compound	space group	case	functional	remark	volume [A^3/atom]	expt.
LaCuOS	P4/nmm	+1.5% uniaxial strain along [110]	PET-MAD-S 1.6 (machine-learned potential)	-	16.8	unstrained LaCuOS (P4/nmm): volume 17.00 Å³/atom (diffraction)
ZrNb<sub>2</sub>CN<sub>2</sub>	Immm	-	LDA	-	11.0	-
Co2SbVO6	Cmcm	-	PBE+U	-	13.8	-
Mn	Fm-3m	-	r²SCAN	-	10.4	Mn (I-43m): volume 12.21 Å³/atom (298 K, diffraction)
V6Ni6C	Fd-3m	-	PBE	-	11.6	-
CoAl<sub>3</sub>	P4/mmm	+2.4% isotropic strain within the (001) plane	LDA	-	13.8	-
Cu	-	-	r²SCAN	-	11.4	volume 11.83 Å³/atom (diffraction)
L12 LaPb3	Pm-3m	+2% biaxial strain in the (001) plane	r²SCAN	-	30.7	unstrained LaPb3 (Pm-3m): volume 29.52 Å³/atom (diffraction)
spinel ZnSc<sub>2</sub>O<sub>4</sub>	-	-	PBEsol	-	11.7	-
CoRu<sub>3</sub>Si<sub>4</sub>	Pm	-	PBE	-	13.2	-
CoAuSn<sub>8</sub>	C222	-	SevenNet-l3i5 (machine-learned potential)	-	24.5	-
CdZn3Te4	Amm2	+2.4% uniaxial strain along [001]	PET-MAD-S 1.6 (machine-learned potential)	-	30.3	-
Y<sub>3</sub>NbO<sub>7</sub>	Cmmm	10 GPa	PBE	-	12.8	-
Ir<sub>4</sub>Cd	R-3m	+0.75% isotropic strain within the (0001) plane	PET-OMat-S (machine-learned potential)	-	15.5	-
V<sub>6</sub>SiAs	Pm-3	-1.5% [001] uniaxial strain	PBE	-	13.0	-
LaCu2	P6/mmm	-	PBEsol	-	19.9	volume 20.81 Å³/atom (diffraction)
AlN	P6<sub>3</sub>/mmc	starting from the NiAs-type structure	rSCAN	-	8.4	AlN (P63mc): volume 10.43 Å³/atom (diffraction)
ilmenite NaSbO<sub>3</sub>	-	+1% isotropic strain within the (0001) plane	PET-OMat-S (machine-learned potential)	-	13.8	unstrained NaSbO3 (R-3): volume 12.92 Å³/atom (diffraction)
YGa<sub>2</sub>N<sub>3</sub>	Immm	-	PBE	-	11.7	-
Si<sub>4</sub>C<sub>3</sub>Ge	Amm2	-	PET-MAD-S 1.6 (machine-learned potential)	-	12.5	-
PbSi2N4	I-42d	-	r²SCAN	-	11.7	-
Ba<sub>4</sub>Fe<sub>6</sub>ReO<sub>16</sub>	C2	-	PBE+U	-	19.7	-
ordered Ti<sub>0.5</sub>Zr<sub>0.5</sub>C	R-3m	-	PBEsol	-	11.3	-
CrTaO<sub>4</sub>	I4<sub>1</sub>md	+3% isotropic strain within the (001) plane	SevenNet-0 (machine-learned potential)	-	11.8	-
WSSe	P-6m2	-	PET-OMat-S+D3(BJ) (machine-learned potential)	-	18.8	-
cubic perovskite BaTiO<sub>3</sub>	-	-	PBE	-	13.0	volume 12.87 Å³/atom (diffraction)
NaCl-type BaSe	-	+2.4% isotropic strain within the (001) plane	PBE	-	38.6	unstrained BaSe (Fm-3m): volume 35.94 Å³/atom (diffraction)
ordered Hf<sub>1.5</sub>Zr<sub>1.5</sub>Al<sub>3</sub>C<sub>5</sub>	P-3m1	-2% [0001] uniaxial strain	PET-OMAD-S (machine-learned potential)	-	11.7	-
TaZr3C2Ge2	Cmm2	-	PBE	-	20.4	-
Al10P8SbAs	Pm	-	PBE	-	21.9	-
ScCu2InO4	C2/m	-1% biaxial strain in the (001) plane	LDA	-	12.7	-
Ba2FeTaO6	P4/mmm	-1.2% uniaxial strain along [100]	MACE-MPA-0 (machine-learned potential)	not the ground state	13.9	-